Simulation summary

- cyclo[C(CH2CH3)CH2CH2CH2CH2CH] adsorbed on Mo(111): optB88-vdW//rev-vdW-DF2 (remark: the same calculation in rev-vdW-DF2 missed its lab check) surface binding energy of the adsorbate, Eb (negative if bound) -1.41 eV, formation energy referenced to gas-phase CH4 and H2 4.91 eV
- amorphous SiO2 surface with an OH density of 4.1 nm⁻², reaction O-H* + Ru(tmm)(CO)3 → O-Ru(CO)3(tmm·H)* (Ru(tmm)(CO)3 = tricarbonyl(trimethylenemethane)ruthenium) at a full inhibitor layer of benzotriazole (bound by benzotriazole + OH* → C6H4N3* + H2O; 2.1 per nm²), 1.45 nm² cell: rev-vdW-DF2//r2SCAN+rVV10 (remark: not checked against measurements; one patch of a glass that a learned potential made; the slab has a lower form) energy of the transition state with respect to the separated reactants 0.82 eV, energy barrier with respect to the adsorbed state 1.53 eV, transition-state destabilization by the inhibitor (positive if raised), inhibited minus uninhibited surface at their respective best sites 0.59 eV, adsorbed-product state energy with respect to the isolated reactants -0.48 eV
- dissociation of an isolated CrOBr molecule into CrO and Br⁻ upon capture of a free electron: B2GP-PLYP-D3(BJ)//ωB97X-D3(BJ) (remark: not checked against measurements; spin-contaminated) 0 K thermochemical limit for the reaction 0.58 eV
- gas-phase reaction Pt(iPr-amd)2 + H2O → Pt(OH)(iPr-amd) + HiPr-amd, iPr-amd: N,N'-diisopropylacetamidinato: PBE0-D3(BJ) imaginary frequency of the transition state (absolute value) 169 cm-1, length of the O-H bond being cleaved at the first-order saddle point 0.994 angstrom, length of the Pt-N bond being cleaved at the first-order saddle point 2.571 angstrom, TS N-H bond distance (bond being made) 1.724 angstrom, TS Pt-O bond distance (bond being made) 2.629 angstrom
- the reaction CCHCHCHC* → CHCHCHC* + C* on Si-terminated Mo3Si(110): RPBE//rev-vdW-DF2 (remark: the barrier may be too low, as DFT didn't follow the whole path) ETS − EIS, with the adsorbed reactant as initial state 1.49 eV
- electron-impact cracking of PHCl2 gas to PHCl⁺ + Cl + 2e⁻: B2GP-PLYP-D3(BJ)//ωB97X-D3(BJ) (remark: not checked against measurements) 0 K thermochemical limit for the reaction 12.30 eV
- B1 LuS: r²SCAN unit cell dimension a 5.3614 angstrom [experimental value: a = 5.32 Å (diffraction)]
- LaNiC2 (Amm2), r2SCAN structure, axes a < b < c: LAK + Boltzmann transport with a constant mean free path (remark: the same calculation in r2SCAN missed its lab check; so anisotropic that a polycrystal's value can lie far from the mean) apparent carrier concentration from the magnitude of the mean Hall coefficient at 295 K 7.19 ×10²² cm⁻³, μH/λ at 295 K (mean free path λ in nm) 0.503 cm²/(V s)